## V11Mn (space group Immm)
LDA results
density of states within about 0.4 eV of the Fermi level: 1.450 states/eV per atom

## TiAs2O6F2 (space group P-3m1)
rev-vdW-DF2 results
remark: doubtful
electron effective mass: 0.82 m_e

## LuNiSi2 (space group Cmcm)
LDA results
remark: doubtful: it includes the strain energy of another functional's geometry
formation energy: -0.7 eV/atom

## WSn2S6 (space group R-3)
rVV10 results
bulk modulus: 39 GPa

## InSn3 (space group I-42d)
MACE-MPA-0 (machine-learned potential) results
elastic constant C44: 4.35 GPa
Poisson's ratio (Hill average): 0.405
longitudinal speed of sound in a polycrystal: 2.683 km/s
transverse speed of sound in a polycrystal: 1.073 km/s
elastic Debye temperature: 118.8 K

## YTeF (space group P63/mmc)
r²SCAN results
volume: 25 Å³/atom

## Cd6InSb (space group I4/mmm)
SevenNet-0 (machine-learned potential) results
volume: 25 Å³/atom

## S (space group P3221)
PET-MAD-S 1.6 (machine-learned potential) results
remark: without LO-TO splitting
highest zone-center phonon: 467 cm-1
experimental value: S (Fddd): highest zone-centre phonon = 477 cm⁻¹ (the highest of the modes with A_g symmetry, below 20 K, by vibrational spectroscopy)

## WMo2Se4Te2 (space group P3m1)
rev-vdW-DF2 results
hole mass (harmonic mean over directions): 0.769 m_e

## Nb4ZnC2As (space group P-6m2)
RPA@r2SCAN results
formation energy: -0.6 eV/atom

## C9H5N (space group P-1), at 4 GPa
rVV10 results
volume: 9 Å³/atom
experimental value: C9H5N (P-1) at ambient pressure: volume = 11.57 Å³/atom (173 K, diffraction)

## WRh3 (space group Pm-3m)
PBEsol results
bulk modulus: 319 GPa